DFT results

compound & symmetry & theory & remark & result & experiment \\
\hline
Y$_{2}$BiWO$_{8}$ & Cmmm & r2SCAN & has imaginary modes; may be too low, without LO-TO splitting & upper limit of the phonon spectrum 823 cm-1 & - \\
Ba2LaPaO6 & P21/c & r2SCAN & - & upper limit of the phonon spectrum 698 cm-1; phonon band centre 235 cm-1; Debye temperature from the first moment of the phonon density of states 450 K; largest phonon band gap 137 cm-1; zero-point vibrational energy (ZPVE) 43.7 meV/atom; specific isochoric heat capacity c$_{v}$ at T = 298 K 0.295 J/g·K & - \\
PTeSe3 & P21/c & r2SCAN+rVV10 & - & upper limit of the phonon spectrum 495 cm-1; phonon band centre 165 cm-1; Debye temperature from the first moment of the phonon density of states 317 K; largest phonon band gap 123 cm-1; zero-point vibrational energy (ZPVE) 30.8 meV/atom; specific isochoric heat capacity c$_{v}$ at T = 298 K 0.291 J/g·K & - \\
YbHg3 & P63/mmc & r2SCAN & - & upper limit of the phonon spectrum 104 cm-1; phonon band centre 59 cm-1; Debye temperature from the first moment of the phonon density of states 112 K; largest phonon band gap 0 cm-1; zero-point vibrational energy (ZPVE) 10.9 meV/atom; specific isochoric heat capacity c$_{v}$ at T = 298 K 0.128 J/g·K & - \\
CrO$_{3}$ (chromium(VI) oxide) & C2/c & r2SCAN+rVV10 & - & upper limit of the phonon spectrum 1119 cm-1; ω$_{LO}$,max at Γ 1118 cm-1 & - \\
GaCrGeO6 & P42nm & r2SCAN+U & may be too low, without LO-TO splitting & upper limit of the phonon spectrum 797 cm-1 & - \\
Ba$_{2}$AlSbO$_{6}$ & Fm$\bar{3}$m & r2SCAN & - & upper limit of the phonon spectrum 721 cm-1; phonon band centre 328 cm-1; Debye temperature from the first moment of the phonon density of states 629 K; largest phonon band gap 52 cm-1; zero-point vibrational energy (ZPVE) 61.0 meV/atom; specific isochoric heat capacity c$_{v}$ at T = 298 K 0.383 J/g·K & - \\
V$_{2}$P (divanadium phosphide) & Pnma & r2SCAN & - & upper limit of the phonon spectrum 508 cm-1; phonon band centre 278 cm-1; Debye temperature from the first moment of the phonon density of states 534 K; largest phonon band gap 20 cm-1; zero-point vibrational energy (ZPVE) 51.8 meV/atom; specific isochoric heat capacity c$_{v}$ at T = 298 K 0.479 J/g·K & - \\
SiTe (silicon monotelluride) & Cmc2$_{1}$ & r2SCAN+rVV10 & - & upper limit of the phonon spectrum 510 cm-1; ω$_{LO}$,max at Γ 510 cm-1; phonon band centre 208 cm-1; Debye temperature from the first moment of the phonon density of states 399 K; largest phonon band gap 37 cm-1; zero-point vibrational energy (ZPVE) 38.7 meV/atom & - \\
AsS$_{2}$ & C2 & r2SCAN+rVV10 & - & upper limit of the phonon spectrum 494 cm-1; phonon band centre 212 cm-1; Debye temperature from the first moment of the phonon density of states 407 K; largest phonon band gap 90 cm-1; zero-point vibrational energy (ZPVE) 39.4 meV/atom; specific isochoric heat capacity c$_{v}$ at T = 298 K 0.482 J/g·K & - \\
CaNiCoF$_{6}$ & P4$_{2}$nm & r2SCAN+U & - & upper limit of the phonon spectrum 527 cm-1; ω$_{LO}$,max at Γ 524 cm-1; phonon band centre 263 cm-1; Debye temperature from the first moment of the phonon density of states 505 K; largest phonon band gap 0 cm-1; zero-point vibrational energy (ZPVE) 48.9 meV/atom & - \\
Mn$_{2}$P$_{2}$O$_{7}$ (manganous pyrophosphate) & P2$_{1}$/c & r2SCAN+U & - & upper limit of the phonon spectrum 1212 cm-1; ω$_{LO}$,max at Γ 1203 cm-1; phonon band centre 474 cm-1; Debye temperature from the first moment of the phonon density of states 910 K; largest phonon band gap 214 cm-1; zero-point vibrational energy (ZPVE) 88.2 meV/atom & - \\
CsNb(PO$_{4}$)$_{2}$ & C2/m & r2SCAN & - & upper limit of the phonon spectrum 1282 cm-1 & - \\
NiPdS$_{4}$ & C2/c & r2SCAN+rVV10 & may be too low, without LO-TO splitting & upper limit of the phonon spectrum 487 cm-1 & - \\
CsNbF6 & R-3 & r2SCAN & - & upper limit of the phonon spectrum 681 cm-1; ω$_{LO}$,max at Γ 681 cm-1; phonon band centre 252 cm-1; Debye temperature from the first moment of the phonon density of states 484 K; largest phonon band gap 279 cm-1; zero-point vibrational energy (ZPVE) 46.9 meV/atom & - \\
SrMgTe2 & R-3m & r2SCAN+rVV10 & - & upper limit of the phonon spectrum 244 cm-1; ω$_{LO}$,max at Γ 244 cm-1; phonon band centre 113 cm-1; Debye temperature from the first moment of the phonon density of states 217 K; largest phonon band gap 0 cm-1; zero-point vibrational energy (ZPVE) 21.1 meV/atom & - \\
BiCr$_{3}$(BO$_{3}$)$_{4}$ & R32 & r2SCAN+U & - & upper limit of the phonon spectrum 1411 cm-1; ω$_{LO}$,max at Γ 1408 cm-1; phonon band centre 543 cm-1; Debye temperature from the first moment of the phonon density of states 1042 K; largest phonon band gap 196 cm-1; zero-point vibrational energy (ZPVE) 101.1 meV/atom & - \\
LaBi$_{2}$O$_{4}$I & P4/mmm & r2SCAN & - & upper limit of the phonon spectrum 523 cm-1; ω$_{LO}$,max at Γ 507 cm-1; phonon band centre 229 cm-1; Debye temperature from the first moment of the phonon density of states 440 K; largest phonon band gap 0 cm-1; zero-point vibrational energy (ZPVE) 42.6 meV/atom & - \\
BiFeSbO6 & P-3 & r2SCAN+U & may be too low, without LO-TO splitting & upper limit of the phonon spectrum 685 cm-1 & - \\
NdTaO$_{4}$ (neodymium orthotantalate) & C2/c & r2SCAN & - & upper limit of the phonon spectrum 831 cm-1; ω$_{LO}$,max at Γ 831 cm-1; phonon band centre 353 cm-1; Debye temperature from the first moment of the phonon density of states 677 K; largest phonon band gap 24 cm-1; zero-point vibrational energy (ZPVE) 65.6 meV/atom & - \\
Rb$_{3}$GaO$_{3}$ & C2/m & r2SCAN & - & upper limit of the phonon spectrum 644 cm-1; ω$_{LO}$,max at Γ 644 cm-1; phonon band centre 221 cm-1; Debye temperature from the first moment of the phonon density of states 424 K; largest phonon band gap 74 cm-1; zero-point vibrational energy (ZPVE) 41.1 meV/atom & - \\
Cs2LiVS4 & Fddd & r2SCAN+rVV10 & - & upper limit of the phonon spectrum 526 cm-1; phonon band centre 206 cm-1; Debye temperature from the first moment of the phonon density of states 396 K; largest phonon band gap 73 cm-1; zero-point vibrational energy (ZPVE) 38.4 meV/atom; specific isochoric heat capacity c$_{v}$ at T = 298 K 0.393 J/g·K & - \\
Ba$_{2}$FeScO$_{5}$ & P2$_{1}$/m & r2SCAN+U & - & upper limit of the phonon spectrum 744 cm-1; ω$_{LO}$,max at Γ 735 cm-1; phonon band centre 285 cm-1; Debye temperature from the first moment of the phonon density of states 546 K; largest phonon band gap 75 cm-1; zero-point vibrational energy (ZPVE) 52.9 meV/atom & - \\
AlOF (aluminium oxyfluoride) & Pnma & r2SCAN & - & upper limit of the phonon spectrum 948 cm-1; ω$_{LO}$,max at Γ 944 cm-1; phonon band centre 447 cm-1; Debye temperature from the first moment of the phonon density of states 858 K; largest phonon band gap 14 cm-1; zero-point vibrational energy (ZPVE) 83.2 meV/atom & - \\
NbSe$_{2}$Cl$_{2}$ & P$\bar{1}$ & r2SCAN+rVV10 & - & upper limit of the phonon spectrum 356 cm-1; ω$_{LO}$,max at Γ 355 cm-1; phonon band centre 190 cm-1; Debye temperature from the first moment of the phonon density of states 365 K; largest phonon band gap 46 cm-1; zero-point vibrational energy (ZPVE) 35.4 meV/atom & - \\
alpha-titanium silicocarbide & - & r2SCAN & - & upper limit of the phonon spectrum 705 cm-1; phonon band centre 390 cm-1; Debye temperature from the first moment of the phonon density of states 749 K; largest phonon band gap 122 cm-1; zero-point vibrational energy (ZPVE) 72.6 meV/atom; specific isochoric heat capacity c$_{v}$ at T = 298 K 0.564 J/g·K & Debye temperature = 784 K (polycrystal, from elastic constants, ultrasonic pulse-echo) \\
MnV(PO$_{4}$)$_{2}$F$_{2}$ & P$\bar{1}$ & r2SCAN+U & - & upper limit of the phonon spectrum 1212 cm-1; ω$_{LO}$,max at Γ 1191 cm-1; phonon band centre 473 cm-1; Debye temperature from the first moment of the phonon density of states 908 K; largest phonon band gap 185 cm-1; zero-point vibrational energy (ZPVE) 88.0 meV/atom & - \\
La$_{3}$MnGaS$_{7}$ & P6$_{3}$ & r2SCAN & - & upper limit of the phonon spectrum 389 cm-1; ω$_{LO}$,max at Γ 389 cm-1; phonon band centre 185 cm-1; Debye temperature from the first moment of the phonon density of states 355 K; largest phonon band gap 39 cm-1; zero-point vibrational energy (ZPVE) 34.4 meV/atom & - \\
AgCuF$_{5}$ & Cmcm & r2SCAN+rVV10 & has imaginary modes; may be too low, without LO-TO splitting & upper limit of the phonon spectrum 543 cm-1 & - \\
Li2MnSiO4 & Pc & r2SCAN+U & - & upper limit of the phonon spectrum 1001 cm-1; ω$_{LO}$,max at Γ 998 cm-1; phonon band centre 442 cm-1; Debye temperature from the first moment of the phonon density of states 847 K; largest phonon band gap 212 cm-1; zero-point vibrational energy (ZPVE) 82.1 meV/atom & - \\
Ba$_{3}$SiO$_{5}$ (tribarium silicate) & I4/mcm & r2SCAN & - & upper limit of the phonon spectrum 955 cm-1; ω$_{LO}$,max at Γ 953 cm-1; phonon band centre 307 cm-1; Debye temperature from the first moment of the phonon density of states 590 K; largest phonon band gap 298 cm-1; zero-point vibrational energy (ZPVE) 57.2 meV/atom & - \\
MgTaMoO$_{6}$ & P4$_{2}$nm & r2SCAN+U & - & upper limit of the phonon spectrum 866 cm-1 & - \\